DFT results

Rh2Pt5 (C2/m) / r²SCAN / density 18.76 g/cm³ / energy above competing phases 4 meV/atom / cohesive energy 5.61 eV/atom / states at Fermi level 1.23 per eV per atom
trigonal InS3Si (No. 162) / HSE06 with spin-orbit coupling / excess of the least direct gap over the band gap by HSE06 with spin-orbit coupling 0.82 eV / narrowing of HSE06's band gap by spin-orbit coupling 0.00 eV
cubic Gd3InO (110) surface (No. 221) / r²SCAN / work function 3.0 eV
tetragonal GaTi2Zn (111) surface (No. 123) / r²SCAN / surface energy 1.7 J/m²
orthorhombic La3Pt2Zn3 (No. 63) / r²SCAN / formation energy -0.8 eV per atom
rhombohedral CaGdO2 (10-14) surface (No. 166) / r²SCAN / work function 3.0 eV
hexagonal Pt2Sn3 (No. 194) / r2SCAN+rVV10 / volume 21 Å³ per atom [lab value: volume 21.08 Å³/atom (diffraction)]
orthorhombic InS3Sm (No. 26) / r²SCAN (remark: 4f moments left out) / net magnetic moment 0.0 μB per atom